{"formula": "intermetallic W2RuFe3", "sg": "Ama2, orthorhombic", "case": "(010) in-plane biaxial strain of +0.5%", "xc": "MACE-MPA-0 (machine-learned potential)", "volume [Å³/atom]": 12.9}
{"formula": "tin zirconium bismuth bromide SnZrBi2Br2", "case": "ultrathin sheet", "xc": "MS2", "work function [eV]": 4.43}
{"formula": "Bi2S3", "sg": "R-3m", "case": "+1.5% biaxial strain in the (0001) plane", "xc": "r2SCAN+D3(BJ)", "energy relative to the unstrained cell [meV/atom]": 3.556, "mean in-plane stress, positive in tension [GPa]": 1.487}
{"formula": "Au2BiSbS4", "sg": "Cc", "xc": "r2SCAN+rVV10", "remark": "doubtful: it includes the strain energy of another functional's geometry", "energy of formation [eV/atom]": -0.18}
{"formula": "LuGa2AlO6", "sg": "Cm", "xc": "DFT (PBEsol)", "remark": "doubtful", "hole mass (harmonic mean over directions) [m_e]": 2.734}
{"formula": "ordered Mo0.5W0.5S2", "sg": "P-6m2, hexagonal", "case": "biaxially strained by +1% in the (0001) plane, cell otherwise fixed", "xc": "PBE+D3(BJ)", "mean distance to the nearest neighbour [Å]": 2.411, "shortest distance from W to its first shell of neighbours [Å]": 2.414, "longest distance from W to its first shell of neighbours [Å]": 2.414}
{"formula": "GeSi3C3Sn", "sg": "P3m1", "case": "+0.8% uniaxial strain along [11-20]", "xc": "DFT (PBE)", "mean transverse strain [%]": -0.155}
{"formula": "MgSnCSe", "sg": "R3m, rhombohedral", "case": "uniaxial strain ∥ [11-20]: -2.4%, transverse dimensions constant", "xc": "DFT-LDA", "energy relative to the unstrained cell [meV/atom]": 3.588, "uniaxial stress, positive in tension [GPa]": -2.303}
{"formula": "palladium iridium germanide PdIr3Ge4", "sg": "Pm, monoclinic", "xc": "PET-OMat-S (machine-learned potential)", "bulk modulus [GPa]": 160}
{"formula": "cadmium calcium fluoride CdCaF4", "sg": "Cmmm, orthorhombic", "xc": "DFT (PBEsol)", "remark": "doubtful", "lowest optical phonon at the zone centre (negative if imaginary) [cm⁻¹]": 30.38}
{"formula": "ordered TiW0.5Mo0.5Si2", "sg": "Pmm2, orthorhombic", "case": "(001) in-plane biaxial strain of -3%", "xc": "MACE-MPA-0 (machine-learned potential)", "remark": "doubtful: it relaxed to a cell whose proportions differ from the given one's by over 8%", "volume [Å³/atom]": 15.0}
{"formula": "magnesium silicon nitride", "sg": "P3m1, trigonal", "xc": "DFT (PBEsol)", "elastic constant C33 [GPa]": 324.1, "elastic constant C44 [GPa]": 58.00, "Poisson's ratio (Hill average)": 0.279, "longitudinal speed of sound in a polycrystal [km/s]": 9.351, "transverse speed of sound in a polycrystal [km/s]": 5.181, "elastic Debye temperature [K]": 775.7, "measured": "MgSiN2 (Pna21): Poisson's ratio = 0.237 (ceramic), longitudinal speed of sound = 10.33 km/s (polycrystal), transverse speed of sound = 5.99 km/s (polycrystal), Debye temperature = 900 K (polycrystal, from elastic constants)"}
{"formula": "HfS2", "sg": "P42/nmc", "xc": "DFT (PBE)", "volume [Å³/atom]": 20.4}
{"formula": "GaAlSb2", "sg": "Cm", "xc": "HSE06@PBE", "calculated smallest direct gap [eV]": 1.093}
{"formula": "Ta2Se5", "sg": "I4/mmm", "xc": "DFT (PBE)", "calculated band gap [eV]": 0.00}
{"formula": "TiWN", "sg": "Cm", "xc": "PET-OMAD-S (machine-learned potential)", "lowest optical phonon at the zone centre (negative if imaginary) [cm⁻¹]": 119.4}
{"formula": "ordered AlP0.5As0.5", "sg": "R3m, rhombohedral", "xc": "DFT (PBEsol)", "hole mass (harmonic mean over directions) [m_e]": 0.277}
{"formula": "GaSc2BN4", "sg": "Pm, monoclinic", "case": "in the unit cell of GaAl2BN4", "xc": "DFT (PBEsol)", "mean distance to the nearest neighbour [Å]": 1.723, "mean distance from the Sc site to its 4 nearest neighbours [Å]": 2.126}
{"formula": "InGe2SbS5", "case": "ultrathin sheet, in-plane strain: +2.4%, biaxial", "xc": "DFT (r2SCAN)", "mean distance to the nearest neighbour [Å]": 2.671, "height between the outermost atoms [Å]": 12.17, "shortest distance from S to its first shell of neighbours [Å]": 2.547, "longest distance from S to its first shell of neighbours [Å]": 2.913}
{"formula": "barium zirconium indium carbide Ba3Zr3In2C2", "sg": "P-4m2, tetragonal", "xc": "MACE-MPA-0 (machine-learned potential)", "remark": "without LO-TO splitting", "top optical phonon [cm-1]": 489}
{"formula": "rocksalt thallium monobromide", "sg": "Fm-3m, cubic", "xc": "hybrid DFT (HSE06)", "calculated smallest direct gap [eV]": 2.864, "measured": "TlBr (CsCl structure, Pm-3m): smallest direct gap = 3.02 eV (4.2 K, X6+ to X6-)"}
{"formula": "bcc elemental lithium", "xc": "DFT (PBE)", "density of states within about 0.2 eV of the Fermi level [states/eV per atom]": 0.481, "mean Fermi velocity [10⁵ m/s]": 8.380, "Drude plasma energy (mean over directions) [eV]": 6.707, "resistivity times mean free path, ρλ (mean over directions) [10⁻¹⁶ Ω m²]": 9.462, "measured": "plasma energy = 6.4 eV (by fitting optical data)"}
{"formula": "AgSbSe2", "sg": "R-3m", "case": "on the lattice of AgAsSe2", "xc": "DFT (r2SCAN)", "calculated band gap [eV]": 0.00, "measured": "unstrained AgSbSe2 (Fm-3m): band gap = 0.58 eV (298 K)"}
{"formula": "barium hafnium tin oxide Ba3HfSn2O9", "sg": "Cmmm, orthorhombic", "xc": "DFT (PBE)", "remark": "doubtful", "hole mass (harmonic mean over directions) [m_e]": 1.105}
{"formula": "scandium indium aluminum nitride Sc3In2AlN6", "sg": "C2/m, monoclinic", "case": "(001) in-plane biaxial strain of +3%", "xc": "PET-OMat-S (machine-learned potential)", "energy relative to the unstrained cell [meV/atom]": 24.25, "mean in-plane stress, positive in tension [GPa]": 10.73}
{"formula": "Bi3SbTe6", "sg": "R3m", "case": "-1% biaxial strain in the (0001) plane", "xc": "HSE03", "calculated band gap [eV]": 0.63}
{"formula": "ordered ZnS0.5Se0.5", "sg": "Ima2, orthorhombic", "xc": "PET-MAD-S 1.6 (machine-learned potential)", "energy of formation [eV/atom]": -0.94}
{"formula": "tantalum(III) nitride", "sg": "P63mc, hexagonal", "xc": "SCAN", "remark": "doubtful", "mean Fermi velocity [10⁵ m/s]": 3.001}
{"formula": "calcium titanium tin oxide CaTi2SnO6", "sg": "P4/mmm, tetragonal", "xc": "DFT (PBEsol)", "lowest optical phonon at the zone centre (negative if imaginary) [cm⁻¹]": -169.5}
{"formula": "intermetallic PtFe", "sg": "Pm-3m, cubic", "xc": "DFT (r2SCAN)", "remark": "not the ground state", "density of states within about 0.2 eV of the Fermi level [states/eV per atom]": 1.100, "mean Fermi velocity [10⁵ m/s]": 3.780, "spin polarisation near the Fermi level [%]": -72.05, "largest spin moment on one atom [μB]": 3.315, "measured": "PtFe (P4/mmm): ordered moment = 2.8 μB (for Fe)"}
{"formula": "Y2InGaSe6", "sg": "P-6m2", "xc": "hybrid DFT (HSE06)", "calculated smallest direct gap [eV]": 0.321}
{"formula": "rocksalt zirconium(III) nitride", "sg": "Fm-3m, cubic", "xc": "DFT (PBEsol)", "volume [Å³/atom]": 11.8, "measured": "volume = 11.99 Å³/atom (diffraction)"}